Calculated properties

| Compound | Space group | Case | lab value | Theory | Calculated band gap [eV] |
|---|---|---|---|---|---|
| monoclinic InSe | - | nanosheet, 2-layer-thick film | InSe (R3m): band gap = 1.39 eV (nanostructure, 7 layers, 300 K, Photoluminescence) | PBE+D3(BJ) | 1.46 |
| Bi2O2Se | I4/mmm | (101) face, thickness t = 3.7 Å | - | LDA | 1.63 |
| NiCuAl2 | P4/mmm | (110) surface, 6.2 Å film | - | optB86b-vdW | 0.00 |
| InTe | R3m | - | InTe (I4/mcm): band gap = 0.22 eV (polycrystal, optical absorption) | vdW-DF-cx | 0.21 |